Compound  Symmetry  Method  Theoretical E_gap [eV]  experimental value
hexagonal Be₃CuMnTi  P6₃mc, #186  r2SCAN  0.00  -
orthorhombic Cu₂O₄W  Fmm2, #42  r2SCANh  1.24  Cu2O4W (P1): band gap 1.97 eV (powder, diffuse reflectance)